{"compound": "Ba₃Sr₂Sc₄NbO₁₃", "space_group": "P4/mmm, no. 123", "method": "PBEsol", "volume [Å³/atom]": 14.3}
{"compound": "Ac10N9H", "space_group": "P4/m", "method": "r2SCAN+rVV10", "volume [Å³/atom]": 20.8}
{"compound": "AlTeBr₇", "space_group": "Pc, no. 7", "method": "r2SCAN+rVV10", "volume [Å³/atom]": 35.8}
{"compound": "W₃Ga", "space_group": "P4/nmm, no. 129", "method": "r2SCAN", "volume [Å³/atom]": 15.6}
{"compound": "Sr₃AlN₃", "space_group": "P2₁/c, no. 14", "method": "r2SCAN+rVV10", "volume [Å³/atom]": 16.8}
{"compound": "Ti₃WO₉", "space_group": "C2, no. 5", "method": "r2SCAN+U", "volume [Å³/atom]": 10.8}
{"compound": "Cs₂CuInBi₂", "space_group": "Ibam, no. 72", "method": "r2SCAN+rVV10", "volume [Å³/atom]": 35.8}
{"compound": "NaMn₂FeO₆", "space_group": "C2/m, no. 12", "method": "PBE0", "volume [Å³/atom]": 12.3}
{"compound": "Li₃Ta₆W₂Ir₈Al₅Sn₃", "space_group": "R3m, no. 160", "method": "r2SCAN", "volume [Å³/atom]": 16.9}
{"compound": "BeAl₂O₄", "space_group": "Imma, no. 74", "method": "r2SCAN", "volume [Å³/atom]": 8.2, "experimental value": "BeAl2O4 (Pnma): volume = 8.14 Å³/atom (diffraction)"}
{"compound": "ordered Mg₀.₂Zn₀.₈Te", "space_group": "I4̄, no. 82", "method": "r2SCAN+rVV10", "volume [Å³/atom]": 29.1}
{"compound": "Ti2In2N", "space_group": "R-3m", "method": "r2SCAN", "volume [Å³/atom]": 16.4}
{"compound": "LuTi2N2", "space_group": "Immm", "method": "r2SCAN", "volume [Å³/atom]": 13.1}
{"compound": "YThCo₁₀", "space_group": "Cmmm, no. 65", "system": "spin-restricted", "method": "r2SCAN", "volume [Å³/atom]": 13.1}
{"compound": "KNaLaInPb₄", "space_group": "P4/mmm, no. 123", "method": "r2SCAN", "volume [Å³/atom]": 30.6}
{"compound": "MoNi₄Cu₂Bi", "space_group": "I4̄m2, no. 119", "method": "r2SCAN", "volume [Å³/atom]": 14.2}
{"compound": "SrLaMgAsO₆", "space_group": "P2₁/m, no. 11", "system": "spin-restricted", "method": "r2SCAN", "volume [Å³/atom]": 11.5}
{"compound": "Np₄CN₃", "space_group": "Pm3̄m, no. 221", "method": "r2SCAN", "volume [Å³/atom]": 15.6}
{"compound": "ScAg3Hg2", "space_group": "C2/m", "method": "r2SCAN", "volume [Å³/atom]": 19.2}
{"compound": "brannerite-type ZnV2O6", "space_group": "C2/m", "method": "r2SCAN", "volume [Å³/atom]": 11.1, "experimental value": "ZnV2O6 (C2): volume = 11.07 Å³/atom (diffraction)"}
{"compound": "Cu₃ZnGa₂Si₅AsP₁₂", "space_group": "P1, no. 1", "method": "r2SCAN", "volume [Å³/atom]": 18.4}
{"compound": "TiTaC", "space_group": "R3̄m, no. 166", "method": "r2SCAN", "volume [Å³/atom]": 13.5}
{"compound": "ZrCuSiAs-type LaZnAsO", "method": "HSE06", "volume [Å³/atom]": 19.1}
{"compound": "LiTmZrSe₄", "space_group": "P4₁22, no. 91", "method": "r2SCAN+rVV10", "volume [Å³/atom]": 25.3}
{"compound": "LiCa₂ICl₄", "space_group": "P1̄, no. 2", "method": "r2SCAN+rVV10", "volume [Å³/atom]": 29.6}
{"compound": "MgV₂O₆", "space_group": "Pbca, no. 61", "method": "r2SCAN+U", "volume [Å³/atom]": 13.4, "experimental value": "MgV2O6 (C2/m): volume = 11.28 Å³/atom (diffraction)"}
{"compound": "CuAsSe", "space_group": "Pbcn", "method": "r2SCAN+rVV10", "volume [Å³/atom]": 21.1, "experimental value": "volume = 21.29 Å³/atom (diffraction)"}
{"compound": "TaSbN2", "space_group": "R-3m", "method": "r2SCAN+rVV10", "volume [Å³/atom]": 14.6}
{"compound": "Ag₁₃Cu₁₀Te₃I₂₁", "space_group": "Pmm2, no. 25", "method": "r2SCAN+rVV10", "volume [Å³/atom]": 30.1}
{"compound": "LuHf₂Pt₃Sn₂Bi", "space_group": "I4̄m2, no. 119", "method": "r2SCAN", "volume [Å³/atom]": 22.2}
{"compound": "CuMgTiNbO₆", "space_group": "R3̄, no. 148", "method": "r2SCAN+U", "volume [Å³/atom]": 10.8}
{"compound": "Sc₃Hf₃Hg₂PbB₈N", "space_group": "P31m, no. 157", "method": "r2SCAN", "volume [Å³/atom]": 13.4}